DFT results

As1 Cl3 Sr3 (Pm-3m, cubic), same cell size and shape as Sr3PCl3 by PBEsol => average distance from each atom to its closest neighbor 2.976 Å, avg. NN distance at the As site (6 neighbors) 2.976 Å
wurtzite InP (P63mc), -1% biaxial strain in the (11-20) plane by Vashishta (force field) => total energy per atom referenced to zero strain 1.888 meV atom⁻¹, half-trace of the in-plane stress tensor (compression negative) -1.097 GPa
H9 Re1 Sr1 (P6_3/mmc, hexagonal) by r2SCAN => hole effective mass m_h* harmonically averaged over directions 0.665 m0
Co1 O1 (R3m, rhombohedral), -3% biaxial (0001) strain at constant perpendicular cell length by MACE-MPA-0 (machine-learned potential) (remark: doubtful) => total energy per atom referenced to zero strain 25.00 meV atom⁻¹, half-trace of the in-plane stress tensor (compression negative) -10.93 GPa
Ag2 Ge1 Pb1 Te4 (Ama2, orthorhombic) by r2SCAN => V/N 31.7 Å^3/atom
W2SSe3 (Pmn21), -0.75% biaxial strain in the (001) plane by PBE+D3(BJ) => lowest zone-center optical phonon frequency (negative if imaginary) 27.11 1/cm, mean high-frequency relative permittivity 12.72, direction-averaged n(0) 3.567
Ca1 O1, (001)-plane biaxial strain: +2% by HSE06 => computed E_g 5.23 eV; vs measured: unstrained Ca1 O1 (Fm-3m): band gap 7.0 eV
ordered CaCl0.4Br1.6 (P4/n, tetragonal), same cell size and shape as Sr5Cl2Br8 by PET-OMAD-S (machine-learned potential) => stiffness matrix element C44 7.45 GPa, Poisson's ratio (Hill) 0.276, v_L (polycrystal) 2.889 km s⁻¹, polycrystalline shear wave velocity 1.607 km s⁻¹, elastic-constant Debye temperature T_D 171.8 K
RbKLa2Te4 (C2/m), +1.5% uniaxial strain along [001], other dimensions held by PBE => total energy per atom referenced to zero strain 1.246 meV atom⁻¹, uniaxial normal stress (compression negative) 0.677 GPa
B2 C2 Co1 Sc3 (Imm2, orthorhombic), (010)-plane biaxial strain: +1% by PBEsol => distance from cobalt to the furthest atom in its first coordination sphere 2.059 Å, strain perpendicular to the (010) plane -1.071 %
In4AlP5 (R3m) by PET-MAD-S 1.6 (machine-learned potential) => G_VRH 32.60 GPa, Hill-averaged Young's modulus 84.22 GPa, stiffness matrix element C11 117.6 GPa, stiffness matrix element C12 46.02 GPa, stiffness matrix element C13 37.39 GPa, stiffness matrix element C33 129.6 GPa
Bi2 Ca1 Mn1 (P4/nmm, tetragonal), (110)-plane biaxial strain: -2% by PBEsol => V/N 25.2 Å^3/atom; vs measured: unstrained Bi2 Ca1 Mn1 (P4/nmm): volume 28.05 Å³/atom (diffraction)
CsOs2O6 (Fd-3m), -3% biaxial strain in the (001) plane by r2SCAN => computed E_g 0.00 eV; vs measured: unstrained CsOs2O6 (β-pyrochlore, Fd-3m): band gap 0 eV (a metal, no gap)
C1 Hf1 N1 Zr1 (Pm, monoclinic), +2% axial strain along [010] at fixed cross-section by PET-OMat-S (machine-learned potential) => total energy per atom referenced to zero strain 6.633 meV atom⁻¹, uniaxial normal stress (compression negative) 8.445 GPa
MoPd2NiGe2 (P-4m2) by MACE-MPA-0 (machine-learned potential) => G_VRH 25.97 GPa, Hill-averaged Young's modulus 73.58 GPa, stiffness matrix element C11 163.1 GPa, stiffness matrix element C12 142.8 GPa, stiffness matrix element C13 121.7 GPa, stiffness matrix element C33 228.9 GPa
C1 N1 Ta1 V1 (Pmm2, orthorhombic) by r2SCAN => a 2.767 Å, lattice parameter b 2.909 Å, c 9.963 Å, ρ 10.68 g/cm3, average distance from each atom to its closest neighbor 2.148 Å, distance from tantalum to the closest atom in its first coordination shell 2.184 Å
Se2 W1, sheet, same cell size and shape as WS2 by PBE0@PBE => computed E_g 2.59 eV
6H-SiC (P63mc), +0.5% uniaxial strain along [11-20] by PBE => a 3.096 Å, c 15.18 Å, ρ 3.160 g/cm3, average distance from each atom to its closest neighbor 1.895 Å, distance from silicon to the closest atom in its first coordination shell 1.895 Å, distance from silicon to the furthest atom in its first coordination sphere 1.904 Å; vs measured: unstrained SiC (6H, P63mc): a = 3.078, c = 15.102 Å (X-ray diffraction), density 3.21 g/cm³ (calculated from cell, X-ray)
Co3 Ru1 Si8 (C2/m, monoclinic) by PBE => DOS near E_F (about ±0.4 eV) 0.434 states/eV per atom
C1 Ti1 (P-6m2, hexagonal) by LDA => formation energy -0.22 eV atom⁻¹; vs measured: C1 Ti1 (NaCl type, Fm-3m): formation enthalpy -183.8 kJ/mol
PbCdTe2 (P3m1), at 2 GPa by LDA => a 4.397 Å, c 8.515 Å, ρ 6.694 g/cm3, average distance from each atom to its closest neighbor 2.791 Å, distance from tellurium to the closest atom in its first coordination shell 2.708 Å, distance from tellurium to the furthest atom in its first coordination sphere 2.981 Å
ordered Sn0.5Ge0.25Si0.25 (P-4m2, tetragonal), +1% axial strain along [110] at fixed cross-section by PBE => computed E_g 0.00 eV
ordered Cd0.5Zn0.5S (P3m1, trigonal), (0001)-plane biaxial strain: +1% by GW (G0W0 from PBE) => computed direct band gap 2.287 eV
2H-Ge, +0.5% [11-20] uniaxial strain by PBEsol => lowest zone-center optical phonon frequency (negative if imaginary) 46.49 1/cm